Simulation summary

NaAuO2 (C2/c) was studied in HSE06, where its calculated smallest direct band-gap energy Eg,dir equals 3.78 eV.
Within HSE06, RbBaCl3 (R-3) is found to have a calculated smallest direct band-gap energy Eg,dir of 6.49 eV.
Within HSE06, Nd2O3 (Cmc21) (remark: 4f levels left out) is found to have a calculated smallest direct band-gap energy Eg,dir of 4.50 eV. Experimentally, Nd2O3 (C-form, Ia-3) has an optical gap of 4.0 eV (film, 298 K, UV absorption edge).
rhombohedral CsBi2F7 (R-3m) was studied in HSE06, where its calculated smallest direct band-gap energy Eg,dir equals 5.91 eV.
Ba2CaPoO6 (P1) was studied in r²SCANh, where its calculated smallest direct band-gap energy Eg,dir equals 3.22 eV, its density ρ equals 6.48 g cm⁻³ and its energy above the convex hull of competing phases equals 31 meV atom⁻¹.
Within HSE06, monoclinic CsInSb2 (C2/m) is found to have a calculated smallest direct band-gap energy Eg,dir of 0.55 eV.
Within HSE06, tetragonal PtS (platinum(II) sulfide) (P42/mmc) is found to have a calculated smallest direct band-gap energy Eg,dir of 1.78 eV. Measurements on it find an optical gap of 0.8 eV (300 K, direct).
Within HSE06, BaThO3 (Imma) is found to have a calculated smallest direct band-gap energy Eg,dir of 5.10 eV.
Within HSE06, rhombohedral InCl (indium(I) chloride) (R3m) is found to have a calculated smallest direct band-gap energy Eg,dir of 2.23 eV.
Within HSEsol, monoclinic CsBeAs (C2/m) is found to have a calculated smallest direct band-gap energy Eg,dir of 2.35 eV, a density ρ of 4.28 g cm⁻³ and an energy above the convex hull of competing phases of -109 meV atom⁻¹.
CsSnBrCl2 (P4/mmm) was studied in HSE06, where its calculated smallest direct band-gap energy Eg,dir equals 0.78 eV. In experiments on CsSnBrCl2 (alloy, Pm-3m), the band gap is 2.42 eV (diffuse reflectance).
Within HSE06, orthorhombic Ag2Se (silver selenide) (Pnma) is found to have a calculated smallest direct band-gap energy Eg,dir of 0.37 eV. In the lab, Ag2Se (P212121) shows a band gap of 0.2 eV (polycrystal).
orthorhombic Al3CrO6 (Cmc21) was studied in r²SCAN+U, where its calculated smallest direct band-gap energy Eg,dir equals 3.51 eV.
tetragonal CsCuF4 (P4/mmm) was studied in r²SCAN, where its calculated smallest direct band-gap energy Eg,dir equals 1.09 eV.
Within GGA-PBE, orthorhombic gadolinium aluminate is found to have a calculated smallest direct band-gap energy Eg,dir of 3.38 eV. As measured, GdAlO3 (Pnma) has an optical gap of 7.08 eV (host exciton energy).
rutile ZnF2 (P42/mnm) was studied in GGA-PBE, where its calculated smallest direct band-gap energy Eg,dir equals 3.52 eV. Experiment gives it a band gap of 7.0 eV.